Computed values

Task: estimate the DD-r2SCANH with spin-orbit coupling result for monoclinic Cl<sub>4</sub>F<sub>3</sub>Pb<sub>2</sub>Tl [C2/m].
Answer: calculated energy band gap 4.74 eV

Task: estimate the DFT-HSE06 result for orthorhombic Ba-Ca-Pb compound BaCaPb [Pnma].
Answer: calculated energy band gap 0.60 eV

Q: What does DFT-r2SCAN give for P2Pd2Sm [I4/mmm] (remark: 4f levels left out)?
A: The calculated energy band gap is 0.00 eV.

Task: estimate the r2SCAN+rVV10 result for orthorhombic lithium lead fluoride LiPb<sub>2</sub>F<sub>5</sub> [Cmc2<sub>1</sub>].
Answer: calculated energy band gap 4.89 eV

Q: What does HSE06+D3 give for trigonal BrClTi [P-3m1]?
A: The calculated energy band gap is 1.71 eV.

Task: estimate the DFT-HSE06 result for trigonal AlGaPSe [P-3m1].
Answer: calculated energy band gap 1.71 eV

Task: estimate the DFT-r2SCAN result for cubic Tm-Pt compound TmPt<sub>2</sub> [Fd-3m] (remark: 4f levels left out).
Answer: calculated energy band gap 0.00 eV

Task: estimate the r2SCAN+rVV10 result for trigonal barium gallium tin hydride BaGaSnH [P3m1].
Answer: calculated energy band gap 0.62 eV

Task: estimate the DFT-HSE06 result for trigonal cadmium fluoride CdF<sub>2</sub> [P-3m1].
Answer: calculated energy band gap 5.02 eV
Measurements on CdF2 (Fm-3m) find a band gap of 8.0 eV (approximate).

Task: estimate the DFT-HSE06 result for TlCaBr3 [Cmcm].
Answer: calculated energy band gap 4.52 eV

Task: estimate the r2SCAN+rVV10 result for orthorhombic Cs<sub>2</sub>GeI<sub>4</sub> [Fmm2].
Answer: calculated energy band gap 1.13 eV

Task: estimate the DFT-HSE06 result for rhombohedral cadmium uranium oxide CdUO<sub>4</sub> [R-3m].
Answer: calculated energy band gap 3.55 eV

Task: estimate the r2SCAN+rVV10 result for tetragonal lithium uranium oxide Li<sub>4</sub>UO<sub>5</sub> [I4/m].
Answer: calculated energy band gap 2.35 eV

Task: estimate the DFT-r2SCAN result for orthorhombic terbium cobalt germanide TbCoGe<sub>2</sub> [Cmcm] (remark: 4f levels left out).
Answer: calculated energy band gap 0.00 eV

Q: What does r2SCAN+rVV10 give for chloromagnesite (Cl<sub>2</sub>Mg)?
A: The calculated energy band gap is 6.37 eV.
Experiment gives it a band gap of 9.2 eV.

Task: estimate the DFT-HSE06 result for tetragonal rubidium sodium vanadium oxide RbNa<sub>2</sub>VO<sub>4</sub> [I-42m].
Answer: calculated energy band gap 5.49 eV

Task: estimate the DFT-HSE06 result for 1T-CCl<sub>2</sub>Lu<sub>2</sub>.
Answer: calculated energy band gap 1.65 eV

Q: What does DFT-r2SCAN give for α-B<sub>3</sub>LaO<sub>6</sub>?
A: The calculated energy band gap is 5.43 eV.

Q: What does HSE06 with spin-orbit coupling give for WB2P4 [P63mc]?
A: The calculated energy band gap is 0.80 eV.

Task: estimate the DFT-HSE06 result for Hf2PON [P3m1].
Answer: calculated energy band gap 1.01 eV

Task: estimate the DFT-PBE result for hexagonal lanthanum technetium boride LaTc<sub>3</sub>B<sub>2</sub> [P6/mmm].
Answer: calculated energy band gap 0.00 eV

Task: estimate the DFT-HSE06 result for alpha-As<sub>2</sub>Te<sub>3</sub>.
Answer: calculated energy band gap 0.76 eV
Experimentally, it has a band gap of 1.0 eV (298 K).

Q: What does DFT-HSE06 give for Li2SnS3 [C2/m]?
A: The calculated energy band gap is 2.33 eV.
When Li2SnS3 (monoclinic, C2/c) is measured, the band gap is 2.38 eV.

Q: What does DFT-HSE06 give for PbSb2O6 [P-31m]?
A: The calculated energy band gap is 3.34 eV.
In the lab, it shows an optical gap of 3.54 eV (taking the edge as indirect, at an unstated temperature, by diffuse reflectance, on a powder).

Q: What does DFT-r2SCAN give for Li3AgO2 [Iba2]?
A: The calculated energy band gap is 1.65 eV.

Q: What does an optimally tuned hybrid with spin-orbit coupling give for hexagonal Br<sub>2</sub>FRb [P-6m2]?
A: The calculated energy band gap is 5.01 eV.

Task: estimate the r2SCAN+rVV10 result for monoclinic cesium yttrium zinc selenide CsYZn<sub>2</sub>Se<sub>4</sub> [C2/m].
Answer: calculated energy band gap 2.62 eV

Q: What does DFT-r2SCAN give for K2La2Ti3O10 [I4/mmm]?
A: The calculated energy band gap is 2.51 eV.
In experiments on K2La2Ti3O10 (I4/mmm), the band gap is 3.63 eV (powder, diffuse reflectance).

Task: estimate the DFT-HSE06 result for tetragonal CaF<sub>3</sub>OY [P4/nmm].
Answer: calculated energy band gap 6.50 eV

Q: What does an optimally tuned hybrid with spin-orbit coupling give for Cs4IBr3 [P4/mmm]?
A: The calculated energy band gap is 6.48 eV.

Task: estimate the DFT-HSE06 result for orthorhombic BaFH [Pnma].
Answer: calculated energy band gap 4.97 eV

Q: What does DFT-HSE06 give for Ba2InO3Cl [P4/nmm]?
A: The calculated energy band gap is 3.40 eV.